Computed values

Q: What does EAM (force field) give for CoPd8 (I4/mmm)?
A: The volume is 14 Å³ per atom.

Q: What does hybrid DFT (HSE06) give for neutral antisite Ta on the Co sublattice (Ta_Co) in CoPTa4 (I422, no. 97) (pure-element reservoirs, 24-atom supercell) (remark: doubtful: it includes the strain energy of another functional's geometry)?
A: The formation energy is 3.0 eV.

Task: estimate the LAK result for a Na substitutional on Al (Na_Al) in AlO4W (C2/m, no. 12) (sublattice concentration 1/6) (remark: doubtful: it includes the strain energy of another functional's geometry).
Answer: substitution energy 3.2 eV

Task: estimate the DFT-PBEsol result for a neutral vacancy on the Cs sublattice (V_Cs) in CrCsSe2 (R-3m, no. 166) (52-atom host supercell).
Answer: net spin moment of the cell 38 μB and largest spin moment on one atom 3.005 μB

Task: estimate the hybrid DFT (HSE06) result for the (001) surface of α-cristobalite GeO2 (P41212) (5.4 Å film).
Answer: computed smallest direct gap 3.945 eV
In the lab, bulk GeO2 (rutile, P42/mnm) shows a band gap of 4.68 eV (10 K, optical absorption).

Q: What does DFT-PBEsol give for a (110) slab of zircon-type HfO4Si (film thickness 4.6 Å)?
A: The ionization energy is 7.9 eV.

Q: What does DFT (r2SCAN) give for a Sc substitutional on Pd (Sc_Pd) (site 1 of 2) in D022 Pd3Ta (sublattice concentration 1/27)?
A: The density of states within about 0.4 eV of the Fermi level is 0.445 states/eV per atom.

Q: What does GW (G0W0 from PBEsol) give for BaSe3 (Pc, no. 7)?
A: The computed widest gap near the Fermi level is 1.347 eV and the computed gap between filled and empty levels is 1.347 eV.
When BaSe3 (P-421m) is measured, the band gap is 1.6 eV (powder, optical absorption edge).

Task: estimate the MACE-MPA-0 (machine-learned potential) result for CuNi2Sn (Pmmm, no. 47).
Answer: elastic Debye temperature 362.2 K

Q: What does DFT-PBEsol give for a (110) film of C3Hf3N2Nb2 (thickness ≈ 9 Å, indices referred to the ordered cell, Si substituted for the outermost C)?
A: The work function is 4.5 eV.

Task: estimate the PET-MAD-S 1.6 (machine-learned potential) result for the (110) surface of Ba3Zn4Ge2 (C2/m) (4.1 Å film).
Answer: surface energy 0.6 J/m²

Task: estimate the DFT-PBEsol result for SSb2W (C2/m, no. 12).
Answer: lowest optical phonon at the zone centre (negative if imaginary) 34.60 cm⁻¹

Task: estimate the PBEsol+U result for benitoite-type BaO9Si4.
Answer: computed widest gap near the Fermi level 4.396 eV and computed gap between filled and empty levels 4.396 eV

Task: estimate the MACE-MPA-0 (machine-learned potential) result for a Na substitutional on Mo (Na_Mo) in beta-Mn-type Al2CMo3 (sublattice concentration 1/12).
Answer: substitution energy 2.4 eV

Q: What does DFT (r2SCAN) give for L10 CoPt (P4/mmm)?
A: The density of states within about 0.4 eV of the Fermi level is 0.831 states/eV per atom, the spin polarisation near the Fermi level is -64.53 % and the largest spin moment on one atom is 2.118 μB.
When it is measured, the ordered moment is 1.7 μB (for Co, on a powder).

Task: estimate the r²SCAN+rVV10 result for a neutral Ge-on-Fe antisite in YFeGe2 (R-3m) (32-atom cell, from the pure elements) (remark: not the ground state).
Answer: formation energy 1.2 eV

Q: What does DFT (LDA) give for BMn (Cmcm, no. 63)?
A: The magnetic moment is 0.8 μB per atom.
Measurements on it find a saturation moment per atom of 0.77 μB (10 K, vibrating-sample magnetometry).

Q: What does DFT (r2SCAN) give for a neutral vacancy on the Cu sublattice (V_Cu) (site 1 of 2) in AlCu6Mg (P-6m2, no. 187) (24-atom host supercell)?
A: The density of states within about 0.4 eV of the Fermi level is 0.264 states/eV per atom.

Task: estimate the HISS result for a (001) slab of Ni3P (Cmcm, no. 63) (film thickness 16.4 Å).
Answer: computed band gap 0.0 eV
In the lab, bulk Ni3P (I-4) shows a band gap of 0 eV (a metal, no gap).

Task: estimate the HSE12 result for a (110) film of FeP4 (thickness t ≈ 9 Å).
Answer: electron affinity 4.1 eV

Task: estimate the DFT-PBEsol result for a neutral Li interstitial in AlVO4 (P2/c) (24-atom cell).
Answer: net spin moment of the cell 1 μB and largest spin moment on one atom 0.269 μB

Q: What does hybrid DFT (HSE06) give for KNa2P (Pmmn, no. 59)?
A: The volume is 28 Å³ per atom.

Task: estimate the SOGGA result for HfZrAs2S2 (C2).
Answer: density of states within about 0.4 eV of the Fermi level 0.192 states/eV per atom

Q: What does r²SCANh give for 2H-BaNiO3 (P6_3/mmc, no. 194)?
A: The computed widest gap near the Fermi level is 2.870 eV and the computed gap between filled and empty levels is 2.870 eV.

Q: What does DFT (LDA) give for Mg3S4Se2Zn3 (Cm, no. 8)?
A: The computed widest gap near the Fermi level is 1.867 eV and the computed gap between filled and empty levels is 1.867 eV.

Q: What does rev-vdW-DF2 give for a P substitutional on N (P_N) in BrNZn2 (Pna2_1, no. 33) (sublattice concentration 1/8)?
A: The computed widest gap near the Fermi level is 1.609 eV and the computed gap between filled and empty levels is 1.609 eV.
Experiment gives undoped BrNZn2 (Pna21) a band gap of 3.28 eV.

Q: What does MS0 give for a (100) slab of InLaMgZn2 (I-4m2, no. 119) (film thickness 6.6 Å)?
A: The work function is 3.6 eV.

Task: estimate the DFT-PBEsol result for the (100) surface of Zr4Cu3 (I4/mmm) (8.0 Å film).
Answer: density of states within about 0.2 eV of the Fermi level 1.037 states/eV per atom

Q: What does DFT (r2SCAN) give for SrMg6Zn4 (P-6m2)?
A: The density of states within about 0.4 eV of the Fermi level is 0.353 states/eV per atom.

Task: estimate the r²SCAN+rVV10 result for a (11-20) slab of AuInNi2Sb (P3m1, no. 156) (film thickness 4.2 Å).
Answer: surface energy 1.2 J/m²

Task: estimate the TM result for Pd14TiZr (P4/mmm, no. 123).
Answer: density of states within about 0.4 eV of the Fermi level 0.970 states/eV per atom

Q: What does hybrid DFT (HSE06) give for the (11-20) surface of SrGe2 (R-3m) (8.2 Å film)?
A: The electron affinity is 3.2 eV.